Simulation summary

## rhombohedral YLuO3(10-11) slab [R-3], 9.3 Å thick
DFT-HSE06 results
theoretical minimum vertical band gap: 4.302 eV

## tetragonal BPSe4(100) slab [I-4], 8.4 Å thick
TM results
theoretical minimum vertical band gap: 0.163 eV

## monoclinic Ge2ZrF8 [C2/m]
vdW-DF2 results
remark: doubtful: it relaxed to a cell whose proportions differ from the given one's by over 8%
theoretical minimum vertical band gap: 4.618 eV

## wurtsalt ZnZrN2 [P3m1], (11-20) surface, 9.8 Å film
DFT-HSE06 results
theoretical minimum vertical band gap: 3.300 eV

## orthorhombic ordered Mg0.5Hg0.5Te(100) slab [Pmn2_1], 9.2 Å thick
DFT-HSE06 results
theoretical minimum vertical band gap: 2.147 eV

## CsAgBr2, (100)-cut slab, ≈10 Å thick, Ag → Li substitution at the outermost Ag sites
vdW-DF3-opt1 results
theoretical minimum vertical band gap: 3.145 eV

## monoclinic CoSeBr [C2/m], two-dimensional structure, 3-layer
HISS results
theoretical minimum vertical band gap: 2.468 eV
reciprocal of the direction-averaged inverse hole effective mass: 2.007 mₑ

## tetragonal HgTlCl(100) slab [P4/nmm], 10.9 Å thick
TASK results
theoretical minimum vertical band gap: 3.071 eV

## half-Heusler lithium magnesium nitride(110) slab, 3.5 Å thick
DFT (LDA) results
theoretical minimum vertical band gap: 1.230 eV
measured: bulk LiMgN (alloy, Fm-3m): band gap = 3.3 eV

## orthorhombic PbVO3Cl [Pnma]
DFT-r2SCAN results
theoretical minimum vertical band gap: 2.506 eV
measured: band gap = 2.25 eV (powder, diffuse reflectance)

## vacancy-ordered double perovskite rubidium hexachlorozirconate [Fm-3m]
DFT-HSE06 results
theoretical minimum vertical band gap: 5.008 eV

## tetragonal TlAlPo2(101) slab [I4/mcm], 5.4 Å thick
HSE12 results
theoretical minimum vertical band gap: 1.786 eV

## monoclinic Ga4Al2AsSb5(100) slab [C2], 12.8 Å thick
DFT (LDA) results
theoretical minimum vertical band gap: 0.592 eV

## monoclinic ordered CdS0.75Te0.25(010) slab [Cm], 8.5 Å thick
DFT-HSE06 results
theoretical minimum vertical band gap: 2.546 eV

## monoclinic silver(I) tellurite(001) slab [P2_1/c], 3.6 Å thick
HSE12s results
theoretical minimum vertical band gap: 3.813 eV

## orthorhombic Bi2OSF2(110) slab [Pmc2_1], 10.3 Å thick
vdW-DF3-opt2 results
theoretical minimum vertical band gap: 2.342 eV

## orthorhombic LaCuS2(100) slab [Pnma], 21.5 Å thick
DFT-PBEsol results
theoretical minimum vertical band gap: 1.616 eV

## tetragonal PbSn2SSe2(110) slab [I4/mmm], 11.8 Å thick
DFT-HSE06 results
theoretical minimum vertical band gap: 0.925 eV

## α-thorium chloride(100) slab, 9.7 Å thick
HISS results
theoretical minimum vertical band gap: 6.382 eV

## tetragonal Al2TeSe4 [I4/m]
DFT-HSE06 results
theoretical minimum vertical band gap: 2.716 eV

## orthorhombic In2STe2(100) slab [Imm2], 8.7 Å thick
DFT-r2SCAN results
theoretical minimum vertical band gap: 1.772 eV

## monoclinic ordered Si0.5Ge0.5(001) slab [C2/m], H-capped slab of thickness 20.1 Å
HSE06@PBE results
remark: doubtful: the cell's symmetry or starting geometry may have kept it from a lower structure
theoretical minimum vertical band gap: 1.674 eV

## trigonal CaIn2Ge2(11-20) slab [P-3m1], 4.4 Å thick
optB88-vdW results
theoretical minimum vertical band gap: 0.362 eV

## orthorhombic Li3BrI2 [Imm2]
r2SCAN+rVV10 results
theoretical minimum vertical band gap: 4.882 eV